Simulation summary

| formula | space group | method | theoretical band gap [eV] | measured |
|---|---|---|---|---|
| VRe4N3 | P-6m2 | DFT-r2SCAN | 0.0 | - |
| KSbO3 | Fd-3m, No. 227 | DFT-HSE06 | 3.2 | - |
| europium nickel silicide (EuNiSi3) | I4mm, No. 107 | DFT-PBE | 0.0 | - |
| orthorhombic SrHfO3 | Pnma, No. 62 | DD-r2SCANH with spin-orbit coupling | 6.8 | SrHfO3 (Pnma): band gap = 6.1 eV (film, spectroscopic ellipsometry) |
| zirconium titanium selenide (ZrTiSe4) | P2/m, No. 10 | r2SCAN+rVV10 | 0.0 | - |
| lanthanum platinum hydride (LaPt2H2) | P6/mmm, No. 191 | DFT-r2SCAN | 0.0 | - |
| Sr2HfGeO6 | I4/m, No. 87 | DFT-HSE06 | 6.4 | - |
| Lu2AuO2F3 | R-3m, No. 166 | DFT-HSE06 | 4.0 | - |
| thallium lead telluride (Tl2PbTe2) | R-3m, No. 166 | DFT-HSE06 | 0.2 | - |
| lithium lead sulfide (Li4PbS3) | R-3m, No. 166 | DFT-HSE06 | 2.7 | - |
| Ti2RuCu | Fm-3m | DFT-r2SCAN | 0.0 | - |
| sodium palladium hydride (Na2PdH4) | P4/mmm, No. 123 | DFT-HSE06 | 1.4 | - |